We ran r2SCAN on In1 O3 P1 in Pnma and found that its transverse acoustic velocity v_T in polycrystalline form is 3.261 km/s and its elastic-constant Debye temperature T_D is 471.4 K.
We ran vdW-DF2 on Au6 Ni1 Ta1 in P4/mmm and found that its near-Fermi-level density of states (DOS, window half-width ≈ 0.4 eV) is 1.298 states/eV per atom.
We ran PBEsol on Al4 Cu5 in I4/mmm (ε_[100] = -2%, uniaxial) and found that its cell volume per atom is 12.9 Å3/atom.
We ran HSE06+D3(BJ) on Mo1 S3 Se1 Ti1 in R3m and found that its enthalpy of formation is -1.16 eV/atom.
When Co2 Fe1 Ni4 Pd1 in P-4m2 is calculated with SevenNet-l3i5 (machine-learned potential), the min. optical phonon freq. at Γ (imag. as negative) is 121.3 cm⁻¹.
When C24H16N2 in P2_1/c is calculated with rVV10 (remark: doubtful: the cell isn't fully relaxed), the m_h* (harmonic average over directions) is 3.563 m_e.
When Ba1 Cd2 P2 (P-3m1) is measured, the band gap is 1.46 eV (powder, photoluminescence). We ran HSE06@PBE on Ba1 Cd2 P2 in P-3m1 and found that its theoretical minimum direct band gap is 1.395 eV.
We ran SevenNet-l3i5 (machine-learned potential) on AlSr2NbO6 in P4/mmm (P4/mmm order with 67% unlike pairs) and found that its E_rel (reference: P4/mmm ordering, 33% unlike pairs) is -12.99 meV/atom.
We ran r2SCAN+D3(BJ) on Ga2 In2 S1 Se3 in Pm (ε_biax = -2.4% in the (001) plane) and found that its theoretical minimum direct band gap is 1.559 eV.
We ran PBEsol on Al2 Mg3 O6 in R3m and found that its m_h* (harmonic average over directions) is 3.013 m_e, its G_Hill is 54.27 GPa, its modulus of elasticity (Hill average) is 146.2 GPa, its elastic stiffness coefficient c11 is 237.3 GPa and its elastic stiffness coefficient c12 is 147.6 GPa.
We ran LDA on Au1 Bi1 Ca1 in P6_3/mmc and found that its enthalpy of formation is -0.67 eV/atom.
We ran HSE06+D3 on Cd1 Cl1 I1 in P2_1/m (ε_[001] = +3.6%, uniaxial) and found that its unit-cell edge length a is 6.790 Å, its cell length b is 4.066 Å, its c is 7.204 Å, its volumetric mass density is 4.614 g/cm^3, its mean distance to the closest neighbouring atom is 2.783 Å and its shortest Cd–neighbor distance in the first coordination shell is 2.687 Å.